First-principles data

When Hf2Zr2CN3 [R3m, no. 160] (under uniaxial strain of +2% in the [0001] direction) is calculated with PBEsol, the average volume per atom is 11.9 Å^3/atom.

We ran LDA on TiCo [R-3m] and found that its average volume per atom is 12.6 Å^3/atom.

When ordered Sc0.5Ga0.5N [Imma, no. 74] is calculated with PBEsol, the average volume per atom is 10.4 Å^3/atom.

We ran PBE on BaCoSO [Cmcm, no. 63] (+2% (100) biaxial strain) and found that its lattice parameter a is 3.925 angstrom, its lattice constant b is 12.95 angstrom, its unit cell dimension c is 6.257 angstrom, its calculated density is 5.104 g cm⁻³, its mean distance to the closest neighbouring atom is 2.281 angstrom and its shortest Ba–neighbor distance in the first coordination shell is 2.945 angstrom. When BaCoSO (Cmcm) is measured, a = 3.988, b = 12.755, c = 6.107 Å (X-ray powder diffraction, on the paper's own axes).

When LiAlO2 [P3m1] is calculated with HSE06@PBE, the computed energy band gap is 3.71 eV.

We ran PBE on HfWTi2O8 [Cmm2] and found that its average volume per atom is 11.5 Å^3/atom.

We ran r2SCAN+D3(BJ) on AuBr [P42/ncm, no. 138] and found that its average volume per atom is 27.5 Å^3/atom. Measurements on AuBr (P42/ncm) find a volume of 28.02 Å³/atom (diffraction).

We ran PET-OMat-S+D3(BJ) (machine-learned potential) on Cu3TaTe3Se [R3m] (+2.4% biaxial strain in the (10-10) plane, other dimensions held) and found that its strain energy is 6.733 meV atom⁻¹ and its average in-plane normal stress (+ tensile, − compressive) is 1.719 GPa.